With r2SCAN+rVV10, we obtain for trigonal OsMnRb2H6 [P-3m1] a net magnetic moment of 0.00 μB per atom.
Calculations on monoclinic V2InNa3O8 [C2/m] with r2SCAN yield a net magnetic moment of 0.00 μB per atom.
With r2SCAN, we obtain for trigonal CrAg2O2 [P-3m1] a net magnetic moment of 0.56 μB per atom.
With PBE, we obtain for SmRhTe [F-43m] (remark: 4f moments left out) a net magnetic moment of 0.00 μB per atom.
With vdW-DF3-opt2, we obtain for rhombohedral IrBi3S6 [R3] a net magnetic moment of 0.00 μB per atom.
Calculations on tetragonal MoVO5 [P4/nmm] with HSE06 yield a net magnetic moment of 0.00 μB per atom.
With PBEsol, we obtain for cubic Be2CuPt [Fm-3m] a net magnetic moment of 0.00 μB per atom.
With PBE, we obtain for rhombohedral TaLuPb2O6 [R3] a net magnetic moment of 0.00 μB per atom.
With r2SCAN, we obtain for BaLaCo2O6 [P4/nmm] a net magnetic moment of 0.50 μB per atom. When Ba0.5La0.5CoO3 (P4/mmm) is measured, the saturation moment per atom is 0.4 μB (5 K, SQUID magnetometry).
Calculations on rhombohedral CuNi3 [R-3m] with r2SCAN (remark: the magnetic order is undecided) yield a net magnetic moment of 0.00 μB per atom.
With r2SCAN+rVV10, we obtain for rhombohedral ordered Mg0.4Cd0.6S [R3m] a net magnetic moment of 0.00 μB per atom.
With r2SCAN, we obtain for Ti2TaB6 [R-3m] a net magnetic moment of 0.00 μB per atom.